DFT results

Hg4SSeTe2 in P-42m, No. 111 by PBEsol+D3 -> V/N 30.0 Å³ per atom
InHgBi2P2 in Pm, No. 6 by PET-OMat-S (machine-learned potential) -> V/N 26.8 Å³ per atom
CoAuAgIn2 in P3m1, No. 156 by MACE-MPA-0 (machine-learned potential) -> V/N 19.8 Å³ per atom
Mg2Ni in I4/mcm by TPSS -> V/N 16.9 Å³ per atom; vs experimental value: Mg2Ni (P6222): volume = 17.25 Å³/atom (diffraction)
MgTi2O4 in Cmcm, No. 63 by GFN1-xTB (tight binding) -> V/N 8.8 Å³ per atom
W2Ru in Cmmm, No. 65 by DFT (r2SCAN) -> V/N 15.3 Å³ per atom
CaO, uniaxial strain ε = -1.5% along [110] by DFT (LDA) -> V/N 12.9 Å³ per atom; vs experimental value: unstrained CaO (Fm-3m): volume = 13.97 Å³/atom (293 K, diffraction)
Hf3InN in Pm-3m, No. 221 by rVV10 -> V/N 18.4 Å³ per atom